DFT results

Compound & Space group & Case & Theory & Result & experiment \\
\hline
Cu$_2$GdO$_4$ & C2/c & - & r2SCAN+DMFT at 600 K, paramagnetic & maximum DMFT instantaneous local moment √⟨m_z²⟩ 0.91 Bohr magnetons; max. long-lived local moment m$_z$ (DMFT, PM phase) 0.71 Bohr magnetons & - \\
CoTaO4 & P21/c & - & r2SCAN+U+rVV10 & maximum local moment m$_{max}$ 2.97 Bohr magnetons; saturation magnetization 0.00 T; energy advantage of parallel spin alignment over the best alternative arrangement -86.9 meV per magnetic atom & - \\
WAlSr$_3$N$_5$ & P-1 & - & DFT (r2SCAN) & volume per atom 16.9 A^3/atom & - \\
CsSrI3 & Cmcm & - & SCAN & magnetic moment 0.00 Bohr magnetons per atom & - \\
TiNiB$_6$N$_6$F$_6$ & P312 & - & r2SCAN+rVV10 & volume per atom 10.1 A^3/atom & - \\
Hf6Zr2C & P-3m1 & - & DFT (r2SCAN) & volume per atom 20.7 A^3/atom & - \\
KClO3 & P-6 & - & a fit to the RPA's screening (on r2SCAN's bands) & range-separation parameter μ 1.31 Å⁻¹ & - \\
tantalum dinitride & C2/m & - & DFT (r2SCAN) & theoretical density 7.89 g/cm3; formation energy with respect to competing phases 57 meV/atom; E$_{coh}$ 6.92 eV/atom & - \\
Cu$_3$WAs$_4$ & Cmc2$_1$ & - & r2SCAN+rVV10 & E$_f$ 0.09 eV/atom & - \\
Rb3Ni2Cl9 & P2/c & - & DFT (r2SCAN) & volume per atom 26.7 A^3/atom & - \\
scandium(III) telluride & R-3c & spin polarization neglected & r2SCAN+rVV10 & volume per atom 30.1 A^3/atom & Sc2Te3 (Fddd): volume = 29.41 Å³/atom (298 K, diffraction) \\
beryllium aluminate & Fd-3m & - & hybrid DFT (HSE06) & calculated smallest direct band-gap energy E$_g$,dir 8.64 eV & BeAl2O4 (chrysoberyl, Pnma): band gap = 9.0 eV (single crystal) \\